Simulation summary

Within DFT (PBE), germanium on the aluminum site (Ge_Al) in gallium aluminum oxide (GaAlO₃) (R32) (site fraction 1/8) is found to have a ΔE_sub of 5.7 eV.
Within DFT (PBEsol), indium bismuth fluoride (InBiF₄) (P2₁) is found to have a direction-averaged hole mass mh (harmonic mean) of 1.891 mₑ.
FeSi-type osmium monosilicide was studied in PET-MAD-S 1.6 (machine-learned potential), where its volume equals 13 A^3/atom. Measurements on OsSi (P213) find a volume of 13.22 Å³/atom (diffraction).
Within r2SCAN meta-GGA, the (110) surface of body-centered cubic tantalum (18.8 Å thin film) is found to have an average DOS within approximately ±0.2 eV of the Fermi level of 1.272 states/eV per atom.
Ta₃AlCN₃ (Pmm2) was studied in r2SCAN meta-GGA, where its average DOS within approximately ±0.4 eV of the Fermi level equals 0.270 states/eV per atom.
Neutral antisite sulfur on the selenium sublattice (S_Se) in a sheet of HfSSe (36-atom simulation cell) was studied in HSE06 hybrid DFT, where its calculated width of the largest electronic gap close to EF equals 1.537 eV and its calculated E_gap (HOMO-LUMO) equals 1.537 eV.
Within r2SCAN meta-GGA, a neutral vacancy on the sulfur sublattice (V_S) in ordered CdS₀.₅Se₀.₅ (P3m1) (36-atom simulation cell) is found to have a calculated width of the largest electronic gap close to EF of 1.616 eV and a calculated E_gap (HOMO-LUMO) of 1.616 eV.
ordered AlP₀.₅As₀.₅ (P-4m2) was studied in DFT (PBE), where its maximum phonon frequency at Γ (simulation cell) equals 402.6 cm⁻¹.
Within PW91, the (110) surface of C49 hafnium disilicide (14.3 Å thin film) is found to have an average DOS within approximately ±0.2 eV of the Fermi level of 0.329 states/eV per atom.
cobalt nickel palladium silicide (CoNiPd₂Si₈) (Pmmm) was studied in DFT-LDA, where its average DOS within approximately ±0.4 eV of the Fermi level equals 0.283 states/eV per atom.
Within DFT (PBEsol), diamond cubic silicon (Fd-3m) is found to have a G_Hill of 61.43 GPa, a Hill-averaged Young's modulus of 151.3 GPa, a c11 of 156.5 GPa, a c12 of 62.42 GPa, a c44 of 73.45 GPa and a Hill-averaged Poisson ratio of 0.231. Experimentally, it has a shear modulus of 68.1 GPa (Voigt average of single-crystal constants), a Young's modulus of 170 GPa (single crystal, LSI chip), a C11 of 165.7 GPa (diamond cubic, single crystal, 300 K, picosecond acoustics phonon imaging), a C12 of 63.9 GPa (diamond, 300 K), a C44 of 79.51 GPa (diamond, single crystal) and a Poisson's ratio of 0.28 (298 K).
Within DFT (PBEsol), Cs2TeBrCl5 (I4mm) is found to have a mass per unit volume of 3.716 g/cm3, a mean NN distance of 2.822 Å, a unit-cell parameter a of 7.464 Å, a c lattice constant of 10.44 Å, a mean Cl NN distance of 2.546 Å and a mean Br NN distance of 2.702 Å.
The (11-20) surface of silver gold indium oxide (AgAuIn₂O₄) (P-6m2) (6.6 Å thin film) was studied in DFT (PBEsol), where its average DOS within approximately ±0.2 eV of the Fermi level equals 0.072 states/eV per atom.
Within DFT (PBE), iron nickel selenide (FeNiSe₂) (P-3m1) (remark: without LO-TO splitting) is found to have a top zone-centre optical mode of 210 cm⁻¹.
Within PBE+D3, an isolated sheet of aluminum phosphide is found to have a CBM depth below vacuum of 3.1 eV.
Within DFT-LDA, an isolated sheet of 2H beta-gallium selenide (3 ML) is found to have a cleavage energy Ecl of 0.1 J/m².
AlGa3N4 (Pm-3m) was studied in DFT-LDA, where its volume equals 9 A^3/atom.
The (11-20) surface of PdNiSi (P3m1) (4.0 Å film) was studied in DFT-LDA (remark: doubtful: it includes the strain energy of another functional's geometry), where its surface energy σ equals 2.0 J/m².
A neutral Si-on-Ge antisite in SnGeSi6 (P-42m) (32-atom cell) was studied in DFT (PBEsol), where its mean radial displacement of the defect's first coordination shell (positive outward) equals -0.039 Å and its largest host-atom relaxation distance equals 0.039 Å.
Within DFT (PBE), Cs₂Pb₂Cl₅F (Amm2) is found to have a direction-averaged hole mass mh (harmonic mean) of 0.307 mₑ and a formation energy referenced to the Amm2 phases of CsPbF₃ and CsPbCl₃ of 0.034 meV per atom.
Within DFT-LDA, arsenic on the antimony site (As_Sb) in pyrargyrite (silver thioantimonite) (R3c) (site fraction 1/6) (remark: doubtful: it includes the strain energy of another functional's geometry) is found to have a ΔE_sub of 0.1 eV.
Within HSE06@PBE, indium gallium aluminum selenide (In₂GaAlSe₆) (Cm) is found to have a calculated minimum vertical band gap of 1.959 eV.
Neutral antisite magnesium on the cadmium sublattice (Mg_Cd) in ordered Mg₀.₅Cd₀.₅Se (I-42d) (supercell size: 32 atoms, reference: pure elements) was studied in DFT (PBEsol), where its formation energy equals -1.3 eV.
rocksalt lead telluride was studied in PET-MAD-S 1.6 (machine-learned potential), where its volume equals 35 A^3/atom. As measured, it has a volume of 33.61 Å³/atom (298 K, diffraction).
Within rev-vdW-DF2, the (100) surface of SnSi₂CGe₂ (Imm2) (7.7 Å thin film) is found to have a calculated bandgap energy of 0.0 eV.
Within vdW-DF-cx, the (110) surface of tantalum phosphide (I4₁md) (8.2 Å thin film) (remark: doubtful: it includes the strain energy of another functional's geometry) is found to have a surface energy σ of 2.8 J/m².
Within HSE06@PBE, the (110) surface of beryllium zinc oxide (BeZnO₂) (I-42d) (9.0 Å thin film) is found to have a calculated minimum vertical band gap of 4.700 eV.
An isolated sheet of BiSbSTe₂ was studied in r2SCAN meta-GGA, where its heat of formation equals -0.2 eV atom⁻¹.
Within DFT-LDA, a sheet of WMoS3Se (Pm) (2 layers) is found to have a direction-averaged hole mass mh (harmonic mean) of 1.069 mₑ.
rocksalt lead selenide was studied in HSE06 hybrid DFT, where its calculated minimum vertical band gap equals 0.552 eV. When it is measured, the smallest direct gap is 0.29 eV (rocksalt, 300 K, direct).
Gold on the zinc site (Au_Zn) in B3 zinc oxide (site fraction 1/16) was studied in DFT (PBE), where its total spin moment per cell equals 0.925 μ_B and its highest spin magnetic moment among all atomic sites equals 0.291 μ_B.
Within EAM (force field), the (10-10) surface of NiAl (R-3m) (8.7 Å film) is found to have a surface energy σ of 1.7 J/m².